DFT-PBEsol run on rock-salt NaBr (Fm-3m) finished: electron effective mass = 0.31 m_e
PW91 run on tetragonal Al3AsSb2 (I-4m2, No. 119) finished: formation energy = -0.31 eV/atom
MS2 run on tetragonal Na2HI (P4/mmm, No. 123) finished: hole mass (harmonic mean over directions) = 1.379 m_e
PET-OMAD-S (machine-learned potential) run on rhombohedral KO3Nb (R3m, No. 160) (remark: without LO-TO splitting) finished: highest zone-center phonon = 556 cm-1 [lab value: highest zone-centre phonon 600 cm⁻¹ (A1(TO) frequency)]